Simulation summary

According to DFT-LDA, AlBN2 [P-4m2] (-1% biaxial strain in the (001) plane) has a V/N of 7.8 Å³/atom. At the PBEsol+D3 level, H1 I2 La1 [R3m] shows a minimum optical phonon frequency ω_min at the Γ point (imaginary modes negative) of 76.57 cm^-1. At the vdW-DF2 level, Na1 Se1 [R3m] shows a V/N of 27.2 Å³/atom. According to DFT-LDA, Co1 Li2 O2 S2 Sr2 [I4/mmm] ([001] axis strained by +1.5%, remaining dimensions unchanged) has a magnetic moment per atom of 0.20 μB/atom. According to DFT (PBEsol), α-Pt2Si (uniaxially strained by +2% along [001]) has a ρ(300 K) of 4.2 μΩ-cm. As measured, Pt2Si (I4/mmm) has a resistivity of 35.2 μΩ cm (film, 295 K, four-point probe). At the optPBE-vdW level, Ga1 Zn1 Zr2 [P4/mmm] (using the Zr2ZnAl cell parameters) shows a DOS within ~0.2 eV of EF of 0.786 states/eV per atom and an average Fermi velocity of 3.433 10⁵ m/s. At the DFT-LDA level, Y2ZnGeO6 [R3] shows an elastic stiffness constant C33 of 134.8 GPa, an elastic stiffness constant C44 of 56.88 GPa, a ν (Hill average) of 0.306, a polycrystalline longitudinal sound velocity of 5.986 km s⁻¹, a transverse wave speed cT in a polycrystalline solid of 3.163 km s⁻¹ and a Debye temperature from elastic wave velocities of 473.9 K. According to DFT (PBEsol), wurtzite InP [P63mc] (+0.75% uniaxial strain along [1-100]) has a strain energy of 0.375 meV/atom and an axial stress under uniaxial loading (tensile positive) of 0.661 GPa. At the PET-OMAD-S (machine-learned potential) level, Al3 Mo1 Sc2 [R-3m] shows an isotropic shear modulus μ (Hill approximation) of 51.62 GPa, a polycrystalline Young's modulus (Hill) of 131.4 GPa, an elastic stiffness constant C11 of 156.7 GPa, an elastic stiffness constant C12 of 56.97 GPa, an elastic stiffness constant C13 of 63.40 GPa and an elastic stiffness constant C33 of 191.4 GPa. According to DFT (PBEsol), Al2 Sc1 Si1 [I-4m2] has a formation enthalpy of -0.45 eV atom⁻¹. According to DFT (r2SCAN), ordered CdS0.25Te0.75 [Pmm2] has a formation enthalpy of -0.61 eV atom⁻¹. At the DFT (PBEsol) level, Ga1 In1 O4 Zn1 [R3m] ((11-20) plane strained biaxially by -1%) shows a calculated lowest direct bandgap of 1.232 eV. In the lab, unstrained Ga1 In1 O4 Zn1 (R-3m) shows a band gap of 3.27 eV (powder, optical gap). At the SevenNet-0 (machine-learned potential) level, Au1 Ni4 [C2/m] shows a maximum phonon frequency at Γ (simulation cell) of 302.7 cm^-1. According to DFT (PBEsol), ordered Si0.5Sn0.5 [R-3m] (remark: without LO-TO splitting) has a top zone-centre optical mode of 441 cm^-1. According to B3LYP, Au2 Mg1 Se2 Si1 Te2 [C2] has a calculated lowest direct bandgap of 2.768 eV. At the DFT (r2SCAN) level, Ti4Fe [I4/m] (at 3 GPa) (remark: without LO-TO splitting) shows a top zone-centre optical mode of 292 cm^-1. According to DFT (r2SCAN), ordered Ga0.25Al0.75N [R3m] has a unit-cell parameter a of 3.113 Å, a cell length c of 30.51 Å, a theoretical density of 4.023 g/cc, a mean nearest-neighbor separation of 1.894 Å, a shortest Al nearest-neighbour distance of 1.880 Å and a longest Al–neighbour distance in the first coordination sphere of 1.902 Å. According to DFT-LDA, Al3GaPAsSb2 [Amm2] (remark: doubtful: the gap is so narrow that the bands may be inverted) has a harmonic mean of the directional hole effective masses of 0.157 m0. According to SevenNet-l3i5 (machine-learned potential), Al4 Cu1 Ni2 [I4/mmm] has an elastic stiffness constant C44 of 70.35 GPa, a ν (Hill average) of 0.348, a polycrystalline longitudinal sound velocity of 6.436 km s⁻¹, a transverse wave speed cT in a polycrystalline solid of 3.104 km s⁻¹ and a Debye temperature from elastic wave velocities of 434.6 K. According to DFT (PBEsol), ordered Mg0.5Zn0.5 [Cmmm] has a dimensionless electron–phonon coupling λel-ph of 0.483 and a mean free path of electrons at 300 K of 12.25 nm. At the DFT (r2SCAN) level, C4 Ti3 V1 [Pm-3m] shows a DOS within ~0.4 eV of EF of 0.285 states/eV per atom, an isotropic shear modulus μ (Hill approximation) of 199.0 GPa, a polycrystalline Young's modulus (Hill) of 481.0 GPa, a maximum phonon frequency at Γ (simulation cell) of 620.1 cm^-1, a ν (Hill average) of 0.208 and a polycrystalline longitudinal sound velocity of 10.27 km s⁻¹. At the DFT-LDA level, Cd1 Cu6 In1 [P-6m2] shows a V/N of 13.0 Å³/atom. At the DFT (PBEsol) level, Ca1 N2 Si1 [I-42d] shows a formation enthalpy of -1.36 eV atom⁻¹. At the DFT (PBEsol) level, B2Ga2Al3As7 [R3m] shows a V/N of 20.1 Å³/atom. At the PET-OMat-S (machine-learned potential) level, Ca1 Ge1 Sr1 [F-43m] shows a polycrystalline longitudinal sound velocity of 4.186 km s⁻¹, a transverse wave speed cT in a polycrystalline solid of 2.417 km s⁻¹ and a Debye temperature from elastic wave velocities of 245.3 K. At the DFT (r2SCAN) level, Ba1 F6 Ir1 [R-3m] ((11-20) plane strained biaxially by +0.75%) shows a unit-cell parameter a of 7.518 Å, a cell length c of 7.304 Å, a theoretical density of 6.234 g/cc, a mean nearest-neighbor separation of 2.046 Å, a shortest Ba nearest-neighbour distance of 2.776 Å and a longest Ba–neighbour distance in the first coordination sphere of 2.896 Å. At the DFT (PBEsol) level, Ir1 Sr1 Zn2 [R3m] shows an incompressibility of 68 GPa. According to MACE-MPA-0 (machine-learned potential), Sn2Ge2SSe3 [R3m] has an isotropic shear modulus μ (Hill approximation) of 10.40 GPa, a polycrystalline Young's modulus (Hill) of 26.64 GPa, an elastic stiffness constant C11 of 67.29 GPa, an elastic stiffness constant C12 of 22.42 GPa, an elastic stiffness constant C13 of 19.73 GPa and an elastic stiffness constant C33 of 12.88 GPa. At the DFT (r2SCAN) level, MgRhZn [Amm2] (+3% biaxial strain in the (100) plane, other dimensions held) shows a minimum optical phonon frequency ω_min at the Γ point (imaginary modes negative) of 72.40 cm^-1. At the PET-OMat-S (machine-learned potential) level, CsAcS2 [R-3m] shows a V/N of 35.5 Å³/atom. According to hybrid DFT (HSE06), Co1 Ir2 [P-3m1] has a magnetic moment per atom of 0.63 μB/atom. At the DFT (PBEsol) level, As2 Ba1 Cu2 Sr1 [P-3m1] (using the BaSrPt2As2 cell parameters) shows an out-of-plane (c-axis) ρλ product of 181.4 10⁻¹⁶ Ω m².